Calculated properties

Formula	Symmetry	Case	Method	Remark	Result	experimental value
half-Heusler FeTaSb	F4̄3m	-	PBE+U	-	volume 17.3 Å³ per atom	-
CoFe₄O₅	I4/mmm	-	MACE-MPA-0 (machine-learned potential)	without LO-TO splitting	highest zone-center phonon 409 cm⁻¹	-
TiO2-II	Pbcn	-	HSE06	-	calculated smallest direct gap 4.252 eV	TiO2 (anatase, I41/amd): smallest direct gap 3.98 eV (experiment quoted from earlier work)
ordered Zr₀.₂₅Ti₀.₇₅O₂	Cm	-	PET-OMAD-S+D3(BJ) (machine-learned potential)	-	volume 11.8 Å³ per atom	-
NbAs	I41md	-2% biaxial strain in the (001) plane	LDA	-	calculated band gap 0.00 eV	unstrained NbAs (I41md): band gap 0 eV (a metal, no gap)
VTaTi₂ZrN₅	Imm2	-	PBE	-	magnetic moment 0.13 μB per atom	-
AlN	F-43m	-2% biaxial strain in the (111) plane	MEAM (force field)	-	energy relative to the unstrained cell 10.46 meV/atom; mean in-plane stress, positive in tension -8.314 GPa	-
smithsonite (ZnCO3)	R-3c	-	PBE0	-	calculated smallest direct gap 7.510 eV	-
RhRu₉	P6̄m2	-2.4% biaxial strain in the (0001) plane	GFN1-xTB (tight binding)	-	volume 13.6 Å³ per atom	-
ordered CuS₀.₆Se₀.₄	R3m	-	optB88-vdW	-	density of states within about 0.2 eV of the Fermi level 0.876 states/eV per atom	-
Al₉CdFeMo	P6̄m2	-	PET-OMat-S (machine-learned potential)	-	volume 16.8 Å³ per atom	-
W2Mo2SeS7	Cm	-	PET-OMat-S+D3(BJ) (machine-learned potential)	-	formation energy -0.93 eV per atom	-
ordered W₀.₅Mo₀.₅Te₂	P6̄m2	-	rev-vdW-DF2	without LO-TO splitting	highest zone-center phonon 283 cm⁻¹	-
InCu	R3̄m	at 20 GPa	PBEsol	-	volume 14.9 Å³ per atom	-
Al4GaP4Sb	Cm	-4.5% biaxial strain in the (001) plane	HSE06@PBE	-	calculated smallest direct gap 1.142 eV	-
rock-salt GaN	Fm-3m	-	PBEsol	-	transverse speed of sound in a polycrystal 4.565 km/s; elastic Debye temperature 713.1 K	GaN (P63mc): transverse speed of sound 4.444 km/s (single crystal, average of measured single-crystal elastic constants); GaN (wurtzite, P63mc): Debye temperature 636 K (0 K, from elastic constants, derived from measured elastic constants)
pyrite-type HAlO₂	-	started as Pa-3	PET-MAD-S 1.6 (machine-learned potential)	-	volume 6.7 Å³ per atom	HAlO2 (Pnma): volume 7.37 Å³/atom (diffraction)
FeAg₃Na₃O₄	P6₃mc	-	PBE+U	-	volume 17.9 Å³ per atom	-
NbTaSi2	Pmm2	at 2.5 GPa	PET-MAD-S 1.6 (machine-learned potential)	-	volume 15.5 Å³ per atom	-
NbFeBa₂O₆	P4/mmm	+2% uniaxial strain along [100]	PBEsol	not the ground state	lattice constant c 8.134 Å; density 6.568 g/cm³; mean distance to the nearest neighbour 2.133 Å; shortest distance from Nb to its first shell of neighbours 1.955 Å; longest distance from Nb to its first shell of neighbours 2.033 Å; mean transverse strain -0.601 %	-
ordered GaP₀.₅As₀.₅	P3m1	-	MS2	-	volume 21.8 Å³ per atom	-
Al₂CoIr	P4/mmm	+0.8% uniaxial strain along [100]	PBEsol	-	density of states within about 0.2 eV of the Fermi level 0.301 states/eV per atom; mean Fermi velocity 4.134 10⁵ m/s; spin polarisation near the Fermi level 17.09 %; largest spin moment on one atom 0.274 μB; energy relative to the unstrained cell 0.664 meV/atom; uniaxial stress, positive in tension 2.209 GPa	-
h-BN	P6₃/mmc	at 3 GPa	GW (G₀W₀@PBE)	-	calculated smallest direct gap 4.851 eV	BN (hexagonal (layered), P63/mmc): smallest direct gap 6.42 eV (film, 300 K, photocurrent excitation spectroscopy)
ordered Si₁.₅Ge₀.₅C	P3m1	-	WC	-	calculated band gap 0.00 eV	-
antifluorite Li₂Te	-	at 1.5 GPa	PBE	-	hole mass (harmonic mean over directions) 0.452 m_e	-
GaIn₃As₂Sb₂	P4̄m2	-	PBE	-	formation energy -0.18 eV per atom	-
Sn₅Te₄	I4/mmm	-	r2SCAN	-	density 5.813 g/cm³; mean distance to the nearest neighbour 3.137 Å; lattice constant a 12.58 Å; lattice constant c 3.988 Å; mean distance from the Sn site to its first shell of neighbours 3.340 Å	-
SnZnO₃	C2/m	-	HSE06@PBE	-	calculated band gap 3.47 eV	SnZnO3 (R-3): band gap 3.7 eV (powder, optical absorption)
15R-ZnS	R3m	-	HSE06	-	calculated band gap 3.43 eV	ZnS (phase not stated): band gap 3.67 eV (bulk)
1T-TaSe₂	-	-2% biaxial strain in the (0001) plane	rev-vdW-DF2	-	lowest optical phonon at the zone centre (negative if imaginary) 153.3 cm⁻¹	-
Pb2ZrTiO6	P4/mmm	-	r²SCAN+rVV10	-	calculated band gap 2.01 eV	-
CuLiCl₂	P4/mmm	-	PBEsol	-	density 3.702 g/cm³; mean distance to the nearest neighbour 2.737 Å; lattice constant a 3.157 Å; lattice constant c 6.362 Å; mean distance from the Cu site to its 8 nearest neighbours 2.732 Å	-